According to DFT (PBE), Cs5LiS3 (space group P-62m) (under 2 GPa pressure) has an average volume per atom of 36.2 Å^3/atom.
According to DFT (PBE), Sn3Ge4C (space group P3m1) (-2.25% (10-10) biaxial strain) has a length of lattice vector c of 13.37 Å, a ρ of 5.673 g/cm³, an average nearest-neighbor distance ⟨dNN⟩ of 2.389 Å, a shortest Ge–X distance (X in the first shell) of 2.019 Å, a d_max from Ge to its first coordination shell of 2.645 Å and an out-of-plane strain ε⊥ for the (10-10) orientation of 1.529 %.
At the HSE06@PBE level, MgZn5S4Te2 (space group P3m1) (+3% (0001) biaxial strain) shows a computed lowest direct bandgap of 1.189 eV.
At the DFT (PBE) level, HfVMn (space group Imma) shows a d_max from Hf to its first coordination shell of 3.098 Å.
According to PBE+D3(BJ), MoSTe (space group R3m) (remark: without LO-TO splitting) has an ω_max(Γ) of 411 cm^-1.
At the rev-vdW-DF2 level, WMo3Se4Te4 (space group Pm) (+0.75% (001) biaxial strain) shows a length of lattice vector a of 5.961 Å, a lattice constant b of 3.445 Å, a length of lattice vector c of 13.58 Å, a ρ of 7.726 g/cm³, an average nearest-neighbor distance ⟨dNN⟩ of 2.610 Å and a shortest W–X distance (X in the first shell) of 2.551 Å.
According to PET-OMat-S (machine-learned potential), Nb2CoInS2 (space group Pm) has a Hill-averaged shear modulus GH of 55.46 GPa and a Hill-averaged Young's modulus of 146.2 GPa.
According to WC, ZrNb5N6 (space group Cmmm) has a ΔEf of -1.51 eV per atom.
At the DFT (PBEsol) level, ZrPtSi (space group Pnma) (+1.5% (001) biaxial strain) shows an average volume per atom of 16.4 Å^3/atom. Measurements on unstrained ZrPtSi (Pnma) find a volume of 16.17 Å³/atom (295 K, diffraction).
According to GW (G0W0 from PBEsol), ZrTiO4 (space group Cmmm) (-2% (001) biaxial strain) has a computed lowest direct bandgap of 3.744 eV. In the lab, unstrained ZrTiO4 (alloy, Pbcn) shows a band gap of 3.65 eV (diffuse reflectance at room temperature).
At the rev-vdW-DF2 level, SnReS4 (space group P3m1) shows a DOS within ~0.2 eV of EF of 0.435 states/eV per atom, a spin polarization near the Fermi level of 71.73 % and a largest single-site spin moment (m_max) of 0.769 Bohr magnetons.
According to MACE-MPA-0 (machine-learned potential), SrScZnTaO6 (space group F-43m) (remark: without LO-TO splitting) has an ω_max(Γ) of 859 cm^-1.
At the DFT (LDA) level, MoSb (space group P-6m2) shows a DOS within ~0.2 eV of EF of 0.465 states/eV per atom and a mean Fermi velocity ⟨vF⟩ of 5.426 10⁵ m/s.
At the PET-OMat-S (machine-learned potential) level, In5Sb3As2 (space group I-4m2) (remark: without LO-TO splitting) shows an ω_max(Γ) of 194 cm^-1.
At the WC level, Ti2WSi2Ge4 (space group C2) shows a DOS within ~0.2 eV of EF of 0.305 states/eV per atom.
At the DFT (PBEsol) level, KVOS (space group Pmm2) shows a ΔEf of -1.37 eV per atom.
At the DFT (r2SCAN) level, BaSrHfGeO6 (space group F-43m) shows an electron effective mass of 0.44 m0.
According to MEAM (force field), rock-salt TiN (space group Fm-3m) (+2% biaxial strain in the (001) plane) has an average volume per atom of 9.8 Å^3/atom. Experiment gives unstrained TiN (Fm-3m) a volume of 9.49 Å³/atom (diffraction).
According to DFT (PBEsol), CoAg (space group P3m1) has a ρ of 10.14 g/cm³, an average nearest-neighbor distance ⟨dNN⟩ of 2.522 Å, a length of lattice vector a of 2.679 Å, a length of lattice vector c of 8.793 Å and a mean Ag-site bond distance (CN = 12) of 2.756 Å.
According to PBE+D3(BJ), TiReS3Se (space group P3m1) (-3% (0001) biaxial strain) has a magnetic moment per atom of 0.03 μ_B/atom.
According to DFT (LDA), Al2O3 (space group R-3) has a computed energy band gap of 6.10 eV. In experiments on Al2O3 (phase not stated), the band gap is 8.7 eV.
According to DFT (LDA), Co2AlPb2 (space group P-3m1) (+2% (0001) biaxial strain) (remark: doubtful) has a length of lattice vector c of 6.356 Å.
According to DFT (r2SCAN), a sheet of As (remark: without LO-TO splitting) has an ω_max(Γ) of 317 cm^-1.
According to HSE03, a sheet of HfO2 has a computed energy band gap of 6.24 eV.
At the SevenNet-l3i5 (machine-learned potential) level, SrSn2Sb2 (space group P-3m1) (remark: without LO-TO splitting) shows an ω_max(Γ) of 124 cm^-1.
According to DFT (PBE), NbCu (space group P4/nmm) has a computed energy band gap of 0.00 eV.
According to r2SCAN+rVV10, K2TaNbO6 (space group P4/mmm) (+3.6% shear strain between [100] and [001]) has an E_strained − E_unstrained of 5.283 meV per atom and a τ_shear of 3.666 GPa.
According to DFT (PBE), GaBAs2 (space group R3m) has a lowest optical-branch frequency at the BZ center (negative for an imaginary mode) of 83.83 cm^-1.
According to DFT (PBE), ScAlO3 (space group R3) (R3 ordered phase, 71% dissimilar pairs) (remark: doubtful) has an electron effective mass of 1.67 m0.
According to rSCAN, Li2MgSi2O6 (space group R-3) (remark: doubtful: it includes the strain energy of another functional's geometry) has a ΔEf of -2.62 eV per atom.
According to revPBE, Ni3Fe (space group C2/m) has an average volume per atom of 11.4 Å^3/atom. In experiments on Ni3Fe (Pm-3m), the volume is 11.14 Å³/atom (diffraction).
At the HSE06@PBE level, MgZnCl4 (space group C2/m) (+1.6% (100) biaxial strain) shows a computed energy band gap of 5.68 eV.